Benchmark for EuI2 (Pnma)

### Volume
| source | value | notes |
|---|---|---|
| DFT-HSE06 | 43.4 Å³/atom | calculated |
| DFT-PBEsol | 39.22 Å³/atom | calculated |
| CHGNet 0.3.0 (machine-learned potential) | 43.57 Å³/atom | calculated |
| r2SCAN+rVV10 | 40.64 Å³/atom | calculated |
| PET-OMat-S+D3(BJ) (machine-learned potential) | 39.81 Å³/atom | calculated |
| DFT-r2SCAN | 42.33 Å³/atom | calculated |
| experiment | 41.82 Å³/atom | 293 K, diffraction |